Computed values

As measured, Fe2 O3 (R-3c) has a volume of 10.06 Å³/atom (diffraction). Within GGA-PBE, Fe2 O3 [R-3c] is found to have an atomic volume of 8.8 Å³/atom.

Hf1 O8 Ti1 Zr2 [C222] was studied in vdW-DF-cx, where its formation enthalpy equals -3.61 eV/atom.

Within HSE06@PBE, the (110) surface plane of Cs1 Hg1 Se3 Y1 [Cmcm] (8.1 Å thick layer) is found to have an electron affinity χ of 2.70 eV.

Within r²SCAN, VNb2N3 [P-62m] is found to have an atomic volume of 10.1 Å³/atom.

Within GGA-PBEsol, a neutral germanium vacancy defect (VGe) (site 3 of 5) in Ge7 Si1 [Cmm2] (germanium-rich, 32 atoms/cell) is found to have an E_form of 2.41 eV.

Within PBE+D3(BJ), an atomically thin sheet of Mo1 Nb1 Se4 [Pmma] (4 monolayers) is found to have an average nearest-neighbor distance ⟨dNN⟩ of 2.549 Å.

As measured, GeTe (R3m) has an optical gap of 0.8 eV (crystalline, approximate absorption edge, probably Burstein-shifted above the true gap). alpha-GeTe was studied in GW (G₀W₀@PBE) (remark: doubtful: the k-points may have missed a band edge, or a crossing of bands), where its calculated electronic band gap equals 0.83 eV.

Within PET-OMat-S (machine-learned potential), a neutral manganese vacancy defect (VMn) in Mn1 Zn1 [Pm-3m] (manganese-rich, 32 atoms/cell) is found to have an E_form of 0.37 eV.

Within GGA-PBEsol, a neutral oxygen vacancy defect (VO) (site 2 of 4) in O4 Si1 Zr1 [Imm2] (36-atom supercell, referenced to the pure elements) is found to have an E_form of 5.36 eV.

Within GGA-PBEsol, neutral antisite platinum on the tellurium sublattice (PtTe) in Pt1 Se1 Te1 [P3m1] (27-atom host supercell) is found to have a density of electronic states g(E) within roughly 0.4 eV on either side of the Fermi level of 0.339 states/eV per atom.

Neutral antisite cobalt on the aluminum sublattice (CoAl) in Al2 Co1 [P-3m1] (cobalt-rich, 27 atoms/cell) was studied in GGA-PBE, where its E_form equals -0.01 eV.

The (100) surface plane of Al6 Cu1 Ru2 [C2/m] (12.5 Å thick layer) was studied in WC, where its density of electronic states g(E) within roughly 0.2 eV on either side of the Fermi level equals 0.368 states/eV per atom.

The (100) surface plane of Nb1 Si2 Ti1 [Immm] (5.4 Å thick layer) was studied in PW91 (remark: doubtful: it includes the strain energy of another functional's geometry), where its surface energy γ equals 1.89 J/m^2.

Within LDA, Zn substituting for Si in VCoSi [F-43m] (1 in 8) (remark: doubtful: it includes the strain energy of another functional's geometry) is found to have an energy of substitution of 3.11 eV.

A neutral chromium vacancy defect (VCr) in C2 Cr1 Mo1 [P63/mmc] (32-atom supercell, referenced to the pure elements) was studied in GGA-PBEsol, where its E_form equals 6.02 eV.

Neutral interstitial silicon (Si(i)) in C1 Si3 [P-4m2] (32-atom host supercell) was studied in GGA-PBE, where its density of electronic states g(E) within roughly 0.4 eV on either side of the Fermi level equals 0.136 states/eV per atom.

The (110) surface plane of fluorite-type PtAl2 [Fm-3m] (4.2 Å thick layer) was studied in GGA-PBE, where its density of electronic states g(E) within roughly 0.2 eV on either side of the Fermi level equals 0.789 states/eV per atom.

A neutral niobium vacancy defect (VNb) in C15 NbCr2 (24-atom host supercell) was studied in r²SCAN (remark: doubtful: the average over energy may be far from the value at the Fermi level itself, and can even change the other way), where its density of electronic states g(E) within roughly 0.4 eV on either side of the Fermi level equals 0.798 states/eV per atom.

Within PBE+D3(BJ), a sheet of CuI [P3m1] (2 layers) is found to have an average nearest-neighbor distance ⟨dNN⟩ of 2.594 Å, a thickness excluding van der Waals radii of 10.97 Å and a mean interlayer distance of 7.118 Å.

Al3 As2 P3 Sb1 Tl3 [P31m] was studied in GGA-PBEsol, where its cell parameter a equals 7.230 Å and its lattice constant c equals 6.837 Å.

The (100) surface plane of α-PbO2 (7.6 Å thick layer) was studied in GGA-PBEsol, where its surface energy γ equals 1.16 J/m^2.

Within GGA-PBEsol, Cd2 Ge1 O8 Sn1 Zn2 [Pmm2] is found to have a formation enthalpy of -1.47 eV/atom.

W2Mo2S5Te3 [Cm] was studied in PBE+D3(BJ), where its mean interlayer distance equals 6.763 Å.

When Hf1 O2 (phase not stated) is measured, the electron affinity is 2.5 eV. The (001) surface plane of Hf1 O2 [Pbca] (5.1 Å thick layer) was studied in r²SCAN, where its electron affinity χ equals 3.88 eV.

Within MACE-MPA-0 (machine-learned potential), a neutral oxygen vacancy defect (VO) (next to 1 Ga and 3 In) in Ga2 In1 O6 Sc1 [P3m1] (30-atom supercell, referenced to the pure elements) is found to have an E_form of 4.40 eV.

C2 Nb1 Ta1 [P3m1] was studied in GGA-PBE, where its density of electronic states g(E) within roughly 0.4 eV on either side of the Fermi level equals 0.412 states/eV per atom.

Within r²SCAN, bismuth incorporated on the tin sublattice (BiSn) in Si3 Sn1 [P21/m] (1 out of 8) is found to have a cell parameter a of 6.656 Å, a cell parameter along the b axis of 3.969 Å, a lattice constant c of 7.083 Å, a ⟨dNN⟩ (dopant site, 4-fold coordination) of 2.729 Å and a relative change in volume per atom of 0.706 %.

Sb substituting for Pb (site 3 of 3) in Pb6SeTe5 [P-3m1] (1 in 18) was studied in GGA-PBEsol (remark: doubtful), where its M_tot per cell equals 0.264 μ_B and its maximum local spin moment equals 0.019 μ_B.

Within GGA-PBEsol, the (10-11) surface of Co2Ni2Cu [R-3m] (6.4 Å film) is found to have an average nearest-neighbor distance ⟨dNN⟩ of 2.371 Å, a film thickness t from the outermost nuclear positions of 5.554 Å and a shortest interatomic distance d_min of 2.333 Å.

Within GGA-PBE, a neutral Cd-on-Te antisite (site 3 of 3) in Cd5Se2Te3 [Cm] (30-atom cell, from the pure elements) is found to have an E_form of 2.72 eV.

Within r²SCAN, a slab model of the (11-20) surface of Al1 In1 N2 (approximately 8 Å thick, indexed in the ordered unit cell, with Y on the outermost In sites) is found to have an electron affinity χ of 1.87 eV.

Within revPBE, the (11-20) surface plane of Hg2 La1 [P6/mmm] (5.0 Å thick layer) is found to have a density of electronic states g(E) within roughly 0.2 eV on either side of the Fermi level of 1.389 states/eV per atom.